tetragonal SnGeS2 (P4/mmm) by r2SCAN → density 4.780 g/cm³, mean distance to the nearest neighbour 2.808 Å, lattice constant a 3.975 Å, lattice constant c 5.616 Å, mean distance from the S site to its 6 nearest neighbours 2.810 Å
SrCaTi2O6 (Imm2) by r2SCAN → density 4.559 g/cm³, mean distance to the nearest neighbour 2.039 Å, lattice constant a 5.482 Å, lattice constant b 7.711 Å, lattice constant c 5.505 Å, mean distance from the Ti site to its 6 nearest neighbours 1.960 Å
GaSb-I, uniaxial strain ∥ [001]: -2.4% by LDA → density 5.774 g/cm³, mean distance to the nearest neighbour 2.616 Å, shortest distance from Ga to its first shell of neighbours 2.616 Å, longest distance from Ga to its first shell of neighbours 2.616 Å, mean transverse strain 0.795 % [expt.: unstrained GaSb (zincblende, F-43m): density 5.613 g/cm³]
tetragonal lead hafnium zirconium oxide Pb2HfZrO6 (P4/mmm) by PBEsol → density 9.227 g/cm³, mean distance to the nearest neighbour 2.228 Å, lattice constant a 4.125 Å, lattice constant c 8.252 Å, mean distance from the Zr site to its 6 nearest neighbours 2.067 Å
alpha-NaAlO2 by LDA → density 3.714 g/cm³, mean distance to the nearest neighbour 2.018 Å, lattice constant a 2.848 Å, lattice constant c 15.65 Å, mean distance from the Na site to its 6 nearest neighbours 2.302 Å [expt.: density 3.61 g/cm³ (α-NaFeO2 type, high-pressure form, synthesised at 110 kbar and 900 C), a = 2.868, c = 15.88 Å (α-NaFeO2 type, high-pressure form, synthesised at 110 kbar and 900 C)]
monoclinic GePb3 (P2/m) by LDA → density 10.70 g/cm³, mean distance to the nearest neighbour 2.952 Å, lattice constant a 6.632 Å, lattice constant b 4.874 Å, lattice constant c 6.866 Å, β of the conventional cell 103.8 °
tetragonal Ru4GeP (P4mm) by r2SCAN → density 9.970 g/cm³, mean distance to the nearest neighbour 2.323 Å, lattice constant a 3.787 Å, lattice constant c 5.897 Å, mean distance from the Ge site to its 9 nearest neighbours 2.600 Å
rhombohedral ZrSi5N8 (R-3m) by PBEsol → density 4.416 g/cm³, mean distance to the nearest neighbour 1.845 Å, lattice constant a 5.644 Å, lattice constant c 14.05 Å, mean distance from the Zr site to its 6 nearest neighbours 2.091 Å
monoclinic Al7P4As3 (Cm) by PBEsol → density 2.969 g/cm³, mean distance to the nearest neighbour 2.388 Å, lattice constant a 17.12 Å, lattice constant b 3.934 Å, lattice constant c 9.624 Å, β of the conventional cell 112.0 °
orthorhombic ScBN2 (Pmm2) by r2SCAN+rVV10 → density 3.380 g/cm³, mean distance to the nearest neighbour 1.612 Å, lattice constant a 2.767 Å, lattice constant b 5.186 Å, lattice constant c 5.737 Å, mean distance from the Sc site to its 3 nearest neighbours 2.027 Å
half-Heusler ScPtSb (F-43m) by PBE → density 9.205 g/cm³, mean distance to the nearest neighbour 2.768 Å, lattice constant a 6.391 Å, mean distance from the Sc site to its 4 nearest neighbours 2.768 Å [expt.: a = 6.312 Å (powder)]
RuNi2Cu (R3m) by PBEsol → density 10.14 g/cm³, mean distance to the nearest neighbour 2.475 Å, lattice constant a 2.554 Å, lattice constant c 24.54 Å, mean distance from the Ru site to its 12 nearest neighbours 2.564 Å
hexagonal BP (P63/mmc) by rev-vdW-DF2 → density 2.180 g/cm³, mean distance to the nearest neighbour 1.853 Å, lattice constant a 3.210 Å, lattice constant c 7.131 Å, mean distance from the P site to its 3 nearest neighbours 1.853 Å [expt.: BP (cubic, F-43m): density 2.97 g/cm³]
SiGe (I-4m2) by r2SCAN → density 4.950 g/cm³, mean distance to the nearest neighbour 2.565 Å, lattice constant a 4.940 Å, lattice constant c 2.769 Å, mean distance from the Ge site to its 6 nearest neighbours 2.633 Å
trigonal indium gallium sulfide InGaS2 (P3m1) by r2SCAN+D3(BJ) → density 4.337 g/cm³, mean distance to the nearest neighbour 2.428 Å, lattice constant a 3.717 Å, lattice constant c 23.87 Å, mean distance from the S site to its 3 nearest neighbours 2.428 Å
Ti2AlC MAX phase (P63/mmc) by PBE → density 4.003 g/cm³, mean distance to the nearest neighbour 2.304 Å, lattice constant a 3.066 Å, lattice constant c 13.73 Å, mean distance from the Ti site to its 3 nearest neighbours 2.108 Å [expt.: density 4.1 g/cm³ (211 MAX phase), a = 3.063, c = 13.645 Å (powder, X-ray diffraction)]
ZrSi4Ge5 (I-4m2) by PBE → density 4.030 g/cm³, mean distance to the nearest neighbour 2.451 Å, lattice constant a 3.976 Å, lattice constant c 29.55 Å, mean distance from the Zr site to its 4 nearest neighbours 2.681 Å
cubic zirconium niobium fluoride ZrNbF6 (Fm-3m) by r2SCAN → density 3.447 g/cm³, mean distance to the nearest neighbour 2.069 Å, lattice constant a 8.313 Å, mean distance from the Nb site to its 6 nearest neighbours 2.090 Å
trigonal barium lead sulfide BaPb2S3 (P-3m1) by PBEsol → density 6.461 g/cm³, mean distance to the nearest neighbour 3.009 Å, lattice constant a 4.288 Å, lattice constant c 10.46 Å, mean distance from the Pb site to its 6 nearest neighbours 2.992 Å
monoclinic tungsten chromium oxide WCr3O12 (Pm) by rVV10 → density 4.534 g/cm³, mean distance to the nearest neighbour 1.690 Å, lattice constant a 4.110 Å, lattice constant b 3.524 Å, lattice constant c 13.45 Å, β of the conventional cell 90.27 °
monoclinic indium gold oxide InAu7O4 (C2/m) by PBE → density 11.19 g/cm³, mean distance to the nearest neighbour 2.094 Å, lattice constant a 7.094 Å, lattice constant b 6.606 Å, lattice constant c 9.977 Å, β of the conventional cell 98.50 °
cubic perovskite PbSnO3 (Pm-3m) by r2SCAN → density 9.171 g/cm³, mean distance to the nearest neighbour 2.207 Å, lattice constant a 4.076 Å, mean distance from the Pb site to its 12 nearest neighbours 2.882 Å [expt.: PbSnO3 (phase not stated): density 8.1 g/cm³]
CsLiSO (P3m1) by PBE → density 2.983 g/cm³, mean distance to the nearest neighbour 2.166 Å, lattice constant a 4.841 Å, lattice constant c 10.31 Å, mean distance from the Cs site to its first shell of neighbours 3.231 Å
orthorhombic yttrium scandium gallium nitride YScGaN3 (Imm2) by LDA → density 5.903 g/cm³, mean distance to the nearest neighbour 2.175 Å, lattice constant a 3.171 Å, lattice constant b 4.627 Å, lattice constant c 9.417 Å, mean distance from the Ga site to its 6 nearest neighbours 2.223 Å
tetragonal Co-Cu-In compound CoCuIn2 (P4/mmm) by PBEsol (remark: not the ground state) → density 9.454 g/cm³, mean distance to the nearest neighbour 2.700 Å, lattice constant a 3.118 Å, lattice constant c 6.362 Å, mean distance from the In site to its 13 nearest neighbours 2.867 Å
LuCuPF (R3m) by PBE → density 7.650 g/cm³, mean distance to the nearest neighbour 2.308 Å, lattice constant a 3.933 Å, lattice constant c 14.03 Å, mean distance from the Cu site to its 4 nearest neighbours 2.350 Å
GeBi2P2I2 (R-3m) by rev-vdW-DF2 → density 6.688 g/cm³, mean distance to the nearest neighbour 2.927 Å, lattice constant a 4.100 Å, lattice constant c 41.27 Å, mean distance from the P site to its 6 nearest neighbours 2.802 Å
monoclinic Zn4S3Se (Pm) by PBEsol → density 4.530 g/cm³, mean distance to the nearest neighbour 2.332 Å, lattice constant a 6.292 Å, lattice constant b 3.832 Å, lattice constant c 6.639 Å, β of the conventional cell 90.02 °
BiScAl2O6 (I-42m) by PBEsol → density 6.701 g/cm³, mean distance to the nearest neighbour 1.965 Å, lattice constant a 5.190 Å, lattice constant c 7.432 Å, mean distance from the Bi site to its 8 nearest neighbours 2.510 Å
AuInSn (P3m1) by PBE → density 9.511 g/cm³, mean distance to the nearest neighbour 2.848 Å, lattice constant a 3.747 Å, lattice constant c 6.181 Å, mean distance from the Au site to its 12 nearest neighbours 3.299 Å
orthorhombic Hf-Ta compound HfTa (Cmmm) by PBE → density 14.87 g/cm³, mean distance to the nearest neighbour 2.960 Å, lattice constant a 3.429 Å, lattice constant b 4.825 Å, lattice constant c 4.853 Å, mean distance from the Ta site to its 10 nearest neighbours 3.057 Å
Cu3Au-type VPt3 by PBEsol → density 18.23 g/cm³, mean distance to the nearest neighbour 2.736 Å, lattice constant a 3.870 Å, mean distance from the V site to its 12 nearest neighbours 2.736 Å [expt.: a = 3.87 Å (diffraction)]